First-principles data

| formula | space group | case | experiment | theory | remark | result |
|---|---|---|---|---|---|---|
| PdCd15Te15 (012) | Pc | - | - | r2SCAN | - | γ_surf 0.3 J/m^2 |
| Ni23Y6 | P3m1 | - | - | r2SCAN | the magnetic order is undecided | total magnetic moment per atom 0.2 μB/atom |
| Ga3Co4Ni4LiO16 | P-4m2 | - | - | r2SCAN | - | highest magnetic moment on any atom 1.33 μ_B; Fermi-level spin polarization magnitude 0.00 % |
| Ce4Sr3O9 | C2/m | - | - | r2SCAN | - | V/N 17 Å^3/atom |
| W7Hf | Im-3m | Cr in dilute solid solution | - | PBEsol | - | heat of solution of chromium on the tungsten sublattice 0.40 eV; solution energy of Cr on the W site at saturation 0.40 eV; volume change per Cr atom substituting for W -3.6 Å^3 |
| Li2ZnSiTe4 | I-4 | - | - | r2SCAN+rVV10 | - | formation energy per atom -0.6 eV atom⁻¹ |
| BiCe11O24 | P-3m1 | - | - | r2SCAN | - | formation energy per atom -3.5 eV atom⁻¹ |
| MoHfN | P4/nmm | neutral missing N atom | - | r2SCAN | - | total magnetic moment difference (cell with one vacancy minus perfect cell) 0.00 μ_B |
| TiZn2ON2 | P6_3mc | - | - | HSE06 | - | V/N 12 Å^3/atom |
| Pt2Zn | P2/m | (10-2) surface | - | r2SCAN | - | γ_surf 1.6 J/m^2 |
| WTeO5 | P2_1 | - | - | HSE06 | - | calculated band gap 2.7 eV |
| WUC2 | Pnma | - | - | r2SCAN | - | highest magnetic moment on any atom 1.01 μ_B; saturation magnetization 0.00 T; Fermi-level spin polarization magnitude 0.00 %; energy change from FM to the most stable non-FM ordering -7 meV per magnetic atom |
| MnSe2O7 | C2/c | - | - | r2SCAN+U+rVV10 | - | shear modulus 16 GPa; Young's modulus 40 GPa |
| NaBi4ReO10 | P-1 | - | - | HSE06 | - | calculated band gap 2.5 eV |
| ScTi5N3 | C2/m | (010) surface | - | r2SCAN | - | γ_surf 1.9 J/m^2 |
| NbHf2C2N | Immm | - | - | r2SCAN | - | formation energy per atom -1.2 eV atom⁻¹ |
| WSi2 | Cccm | (011) surface | WSi2 (I4/mmm): work function 4.62 eV | r2SCAN | - | WF 5.0 eV |
| Tc2TiN4 | Pnnm | - | - | r2SCAN | the magnetic order is undecided | highest magnetic moment on any atom 0.27 μ_B; saturation magnetization 0.00 T; Fermi-level spin polarization magnitude 0.00 %; energy change from FM to the most stable non-FM ordering -5 meV per magnetic atom |
| Ti2CBi | R-3m | - | - | r2SCAN | - | calculated band gap 0.0 eV |
| Zr3Sc2Si3 | P6_3/mcm | - | - | r2SCAN | - | total magnetic moment per atom 0.0 μB/atom |
| GaAsS4 | I-4 | - | - | HSE06 | - | calculated band gap 2.7 eV |
| GaMn3N | Pm-3m | - | - | r2SCAN | - | shear modulus 68 GPa; Young's modulus 170 GPa |
| Sn6CrGe6Te13 | P1 | - | - | r2SCAN | - | V/N 31 Å^3/atom |
| SnScNaO4 | Pmc2_1 | - | - | LDA | - | mass per unit volume 5.17 g/cc |
| BN | P-62c | - | BN (F-43m): volume 5.91 Å³/atom (diffraction) | r2SCAN+rVV10 | - | V/N 9 Å^3/atom |
| VFeLiO4 | Imma | - | - | a search for hops corrected in HSE06 (with a learned potential, which alone relaxed some or all structures) | - | activation energy for lithium migration by the vacancy mechanism along the most favourable path, calculated with HSE06 0.14 eV |
| SnMgCa5O8 | Immm | - | - | HSE06 | - | total magnetic moment per atom 0.0 μB/atom |
| V2BaO6 | C222 | - | - | HSE06 | - | calculated smallest direct gap 4.57 eV; mass per unit volume 3.89 g/cc; E_compound − E_competing phases -13 meV/atom |
| NiLa6Ca6Ge11 | P2_1/m | - | - | r2SCAN | - | formation energy per atom -0.8 eV atom⁻¹ |
| Cu3TiTa3O11 | R-3c | - | - | r2SCAN+U | - | mass per unit volume 7.72 g/cc; E_compound − E_competing phases 21 meV/atom |
| Zr4Pb2N3 | P-3m1 | - | - | r2SCAN | - | mass per unit volume 8.63 g/cc; E_compound − E_competing phases 56 meV/atom; cohesion energy 6.07 eV atom⁻¹; electronic DOS g(EF) 0.28 per eV per atom |
| CoMn2Ge | P4/nmm | - | - | r2SCAN | - | V/N 13 Å^3/atom |